First-principles data

[PBE] novgorodovaite (CaCH2O3Cl), Se substitutional on Cl, 1 out of 4: cell spin magnetic moment = 1 μB, maximum local spin moment = 0.489 μB
[PBEsol+D3(BJ)] GaAlO3 (R32), neutral vacancy on the Ga sublattice, 40-atom supercell, referenced to the pure elements (remark: doubtful: it includes the strain energy of another functional's geometry): formation energy E_f = 9.44 eV
[rev-vdW-DF2] PdPtTe2 (R3m), As substitutional on Te (next to 3 Pt), dopant: As, 25%: density of states within about 0.4 eV of the Fermi energy = 0.506 states/eV per atom
[r²SCAN] ordered Sn0.5Ge0.5(10-10) surface (P6_3mc), slab thickness 3.7 Å, H-passivated: conduction band minimum below the vacuum level = 3.35 eV
[SevenNet-0 (machine-learned potential)] niobium monophosphide (NbP) (I4_1md): formation energy per atom = -0.96 eV/atom
[PBE] FePt2Ni (P4/mmm): magnetization M = 1.05 μ_B/atom
[PBE] MoW3Se6Te2, sheet (remark: doubtful: it includes the strain energy of another functional's geometry): mixing energy relative to isostructural W2Se3Te and Mo2Se3Te sheets = -2.408 meV per atom
[AM05] CdTiBr5Cl, two-dimensional structure: theoretical band gap = 1.50 eV
[LDA] zinc blende boron monophosphide(110) surface, 9.5 Å thick film: theoretical min. direct gap = 1.391 eV; vs experimental value: BP (F-43m): smallest direct gap = 4.25 eV (film, photo- and electroreflectance)
[PBEsol] Y2AuCuSb4 (P-4m2), neutral Au-on-Sb antisite (site 3 of 3), 32-atom cell: average outward displacement of the defect's nearest neighbors = -0.178 Å, largest displacement of a host atom = 0.198 Å
[PBEsol] β-Sn-type indium monoantimonide(100) surface, 14.5 Å thick film: vacuum work function = 4.35 eV; vs experimental value: InSb (zincblende, F-43m): work function = 4.8 eV (300 K)
[SevenNet-0+D3(BJ) (machine-learned potential)] WMo3S8 (P-6m2): G_Hill = 32.93 GPa, Hill Young's modulus EH = 86.10 GPa, elastic stiffness coefficient c11 = 210.4 GPa, elastic stiffness coefficient c12 = 109.6 GPa, elastic stiffness coefficient c13 = 17.71 GPa, elastic stiffness coefficient c33 = 79.87 GPa
[PBEsol] ordered Al0.5Ga0.5H3 (Imma): mean interatomic distance between gallium and its 6 nearest neighbouring atoms = 1.731 Å
[PET-OMat-S (machine-learned potential)] ordered NbS1.5Se0.5 (P3m1), neutral vacancy on the Nb sublattice (next to 3 S and 3 Se), 24-atom supercell, referenced to the pure elements (remark: doubtful: it includes the strain energy of another functional's geometry): formation energy E_f = 4.38 eV
[PBEsol] ordered Cd0.5Hg0.5S, thin (11-20)-oriented layer, approx. thickness 8 Å, Te instead of the outermost S: VBM depth below vacuum = 5.43 eV
[PBEsol] MnFeCo2(110) surface (P4mm), 5.1 Å thick film: average distance from each atom to its closest neighbor = 2.402 Å, slab thickness between the outermost nuclei = 4.022 Å, minimum distance between any two atoms = 2.364 Å
[r²SCAN] Li2PtSb(110) surface (F-43m), 13.5 Å thick film: density of states within about 0.2 eV of the Fermi energy = 0.327 states/eV per atom
[PET-OMat-S (machine-learned potential)] CoCuSi4 (R-3m), neutral Co interstitial, 24-atom cell, from the pure elements: formation energy E_f = -0.56 eV
[PBEsol] ordered Sc0.6Al0.4N (I4/mmm): lattice constant a = 3.072 Å, unit-cell parameter c = 21.57 Å, density = 4.224 g/cm^3, average distance from each atom to its closest neighbor = 2.111 Å, minimum distance between any two atoms = 2.088 Å
[PBE] titanium monoaluminide (TiAl) (P-6m2), (11-20) facet, 8.6 Å thick film: surface energy per unit area = 1.50 J/m2
[MACE-MPA-0 (machine-learned potential)] Li4H4SeSO10 (P1): formation energy per atom = -1.64 eV/atom
[vdW-DF-C09] ZnSiCS (R3m), two-dimensional structure, 1 monolayer: density of states within about 0.2 eV of the Fermi energy = 0.252 states/eV per atom
[PBEsol] β-wolfram(001) surface, 8.2 Å thick film: average distance from each atom to its closest neighbor = 2.517 Å, slab thickness between the outermost nuclei = 7.244 Å, minimum distance between any two atoms = 2.361 Å
[r²SCAN] SrHfCu10 (P6/mmm), neutral vacancy on the Cu sublattice (site 2 of 3), 36-atom supercell, referenced to the pure elements: formation energy E_f = 1.04 eV
[LDA] β-tritin tetranitride, C substitutional on N (site 1 of 2), dopant: C, 12.5%: theoretical energy gap between occupied and unoccupied states = 0.000 eV
[rigid-ion Morse (force field)] Sr2TiSnO6 (P4mm) (remark: doubtful): average volume per atom = 12.8 Å^3/atom
[AM05] Y3Ag2AuMg3 (Amm2): density of states within about 0.4 eV of the Fermi energy = 0.867 states/eV per atom
[PET-OMat-S (machine-learned potential)] ordered CrAs0.5Sb0.5 (Pmn2_1): formation energy per atom = 0.00 eV/atom
[PBE] InLiO (P4/mmm): density of states within about 0.4 eV of the Fermi energy = 0.163 states/eV per atom
[PBE] elemental tin (Sn) (Cmce), (001) facet, 9.7 Å thick film: average distance from each atom to its closest neighbor = 3.119 Å, slab thickness between the outermost nuclei = 8.089 Å, minimum distance between any two atoms = 3.112 Å
[PBE] MgHfTa2O8 (C2), neutral Ta vacancy (site 1 of 2), 24-atom cell: cell spin magnetic moment = 5 μB
[PBEsol] PdNi2(010) surface (Immm), 5.3 Å thick film: vacuum work function = 4.94 eV